Computed values

With DFT-HSE06, we obtain for γ-MnS [P63mc] a theoretical band gap of 3.94 eV. With DFT-HSE06, we obtain for spinel CdAl2O4 [Fd-3m] a theoretical band gap of 4.48 eV. With DFT-HSE06, we obtain for CsNaPdP2 [C2/m] a theoretical band gap of 1.74 eV. Calculations on ScGa2Cl4F [P4/mmm] with DFT-HSE06 yield a theoretical band gap of 3.38 eV. With r2SCAN+rVV10, we obtain for MgCuSb [Pnma] (spin-paired calculation) a theoretical band gap of 0.00 eV. Calculations on Cs4ZrTe3Se [Pnma] with DFT-HSE06 yield a theoretical band gap of 3.10 eV. Calculations on Sc(ClO2)3 [R32] with GW (G₀W₀@r2SCAN) yield a theoretical band gap of 6.37 eV. Calculations on Cu3Sn4Se2I7 [P3m1] with HSE06+D3 yield a theoretical band gap of 0.74 eV. Calculations on BiF5 [I4/m] with DFT-HSE06 yield a theoretical band gap of 4.11 eV. Calculations on Rb2PtSe2 [Immm] with DD-r2SCANH with spin-orbit coupling yield a theoretical band gap of 2.50 eV. Calculations on Ga4SnS4 [Pa-3] with r2SCAN+rVV10 yield a theoretical band gap of 2.37 eV. Calculations on KCuO2 [Cmcm] with DFT-HSE06 yield a theoretical band gap of 3.00 eV. Calculations on NH4BiI4 [C2] with HSE06+D3 yield a theoretical band gap of 2.25 eV. When KIO3 (P1) is measured, the optical gap is 4.02 eV (single crystal, 298 K, optical absorption edge). Calculations on KIO3 [I23] with DFT-HSE06 yield a theoretical band gap of 4.07 eV. Calculations on Mg2AsI [P-3m1] with r2SCAN+rVV10 yield a theoretical band gap of 2.51 eV. Calculations on Rb2KPtH3 [P4/mmm] with DD-r2SCANH with spin-orbit coupling yield a theoretical band gap of 2.85 eV. Calculations on K2ZnO2 [Ibam] with GW (G₀W₀@r2SCAN) yield a theoretical band gap of 4.50 eV. With DFT-HSE06, we obtain for RbLiO [P4/nmm] a theoretical band gap of 3.08 eV. With DFT-r2SCAN, we obtain for WAlC2 [P-6m2] a theoretical band gap of 0.00 eV. With r2SCAN+rVV10, we obtain for Cd(NO3)Br [Cc] a theoretical band gap of 3.37 eV. With DD-r2SCANH with spin-orbit coupling, we obtain for BiGeAsO6 [P312] a theoretical band gap of 4.03 eV. Calculations on Re2Ga3Ge3 [Cmmm] with DFT-r2SCAN yield a theoretical band gap of 0.00 eV. Calculations on NaAgTe [Pnma] with DFT-r2SCAN yield a theoretical band gap of 0.92 eV. With DFT-HSE06, we obtain for fluorite-type BaCl2 a theoretical band gap of 6.84 eV. With DFT-r2SCAN, we obtain for LiRh6SiB3 [P-6m2] a theoretical band gap of 0.00 eV. Calculations on Pd3HgPbS2 [R-3m] with DFT-r2SCAN yield a theoretical band gap of 0.00 eV. With DFT-r2SCAN, we obtain for Sr2GaSi3 [P3m1] a theoretical band gap of 0.00 eV. Calculations on InI [Cmcm] with DFT-PBEsol yield a theoretical band gap of 0.88 eV. Measurements on ZrOs2 (P63/mmc) find a band gap of 0 eV (a metal, no gap). Calculations on ZrOs2 [I4/mmm] with DFT-r2SCAN yield a theoretical band gap of 0.00 eV. Calculations on K2Be2TeS4 [C2/m] (start: r²SCAN) with GW (G₀W₀@r2SCAN) yield a theoretical band gap of 3.17 eV. Calculations on ZnSO4 [Cmcm] with DFT-HSE06 yield a theoretical band gap of 5.96 eV. Calculations on Rb5K7Se6 [Amm2] with r2SCAN+rVV10 yield a theoretical band gap of 2.09 eV.